{"formula": "CuCo3Se4S4", "sg": "C2/m", "case": "+4.5% shear strain between [010] and [100]", "xc": "DFT-LDA", "density of states within about 0.4 eV of the Fermi level [states/eV per atom]": 0.647}
{"formula": "Ta2Hf2S5Se3", "sg": "P3m1", "xc": "r2SCAN+D3(BJ)", "lattice constant a [Å]": 3.542, "lattice constant c [Å]": 24.03, "density [g/cm³]": 7.097, "mean distance to the nearest neighbour [Å]": 2.531, "shortest distance from S to its first shell of neighbours [Å]": 2.490, "longest distance from S to its first shell of neighbours [Å]": 2.505}
{"formula": "In2O3", "sg": "Cmc2_1", "case": "+3% biaxial strain in the (001) plane", "xc": "DFT (PBEsol)", "electron effective mass [m_e]": 0.26, "observed": "unstrained In2O3 (Ia-3): electron mass 0.3 m_e (crystalline)"}
{"formula": "IrPd3Ge4", "sg": "C2/m", "xc": "HSE12s", "volume [Å³/atom]": 16}
{"formula": "Cu3Ag7", "sg": "C2/m", "xc": "MACE-MPA-0 (machine-learned potential)", "lowest optical phonon at the zone centre (negative if imaginary) [cm⁻¹]": 40.55}
{"formula": "PS", "sg": "C2/m", "xc": "HSE06+D3(BJ)", "volume [Å³/atom]": 21, "observed": "PS (C2/c): volume 23.57 Å³/atom (diffraction)"}
{"formula": "Ni3Co3FeMn", "sg": "P4mm", "case": "+1.2% biaxial strain in the (001) plane", "xc": "DFT-LDA", "density of states within about 0.2 eV of the Fermi level [states/eV per atom]": 1.400, "spin polarisation near the Fermi level [%]": 11.82, "largest spin moment on one atom [μB]": 2.557}
{"formula": "V2Zr2C3N", "sg": "R-3m", "xc": "PET-MAD-S 1.6 (machine-learned potential)", "formation energy [eV/atom]": -1.0}